Calculated properties

* C15 NbCr2 (Fd-3m), -0.8% uniaxial strain along [001]: r²SCAN cell volume per atom 13.8 Å3/atom [measured: unstrained NbCr2 (Fd-3m): volume 14.13 Å³/atom (diffraction)]
* orthorhombic ordered Mg0.75Zn0.25O (Pmm2, #25): DD-RSH-CAM calculated band-gap energy 5.50 eV
* rhombohedral Ba2SrW2O9 (R-3m, #166), [1-100]–[0001] shear strain: +3.38%: r²SCAN ΔE vs. the undeformed cell 2.798 meV/atom, shear stress τ 1.950 GPa
* monoclinic TiTa2Nb2 (C2/m, #12): mBEEF E_form 0.02 eV/atom
* Ti2ZnN MAX phase, biaxially strained by +2% in the (0001) plane: r²SCAN (remark: without LO-TO splitting) highest-frequency Γ mode without LO–TO splitting 582 1/cm
* hexagonal IrB (P-6m2, #187): r²SCAN density ρ 15.68 g cm⁻³, average distance from each atom to its closest neighbor 2.211 Å, lattice constant a 3.033 Å, lattice parameter c 2.700 Å, ⟨d⟩ from the Ir site to its 6 NNs 2.211 Å [measured: a = 2.815, c = 2.823 Å (WC type)]
* trigonal HfTi2Ga3 (P-3m1, #164): GGA-PBEsol (remark: without LO-TO splitting) highest-frequency Γ mode without LO–TO splitting 242 1/cm
* monoclinic NaYAs2O7 (C2, #5), uniaxially strained by -1% along [100]: PET-OMAD-S (machine-learned potential) ΔE vs. the undeformed cell 0.364 meV/atom, uniaxial stress (tension positive) -0.794 GPa